{"formula": "PtIn2", "sg": "Fm-3m", "case": "+1.2% biaxial strain in the (111) plane", "experiment": "unstrained PtIn2 (Fm-3m): volume 21.37 Å³/atom (diffraction)", "xc": "PBEsol", "average volume per atom [A^3/atom]": 22}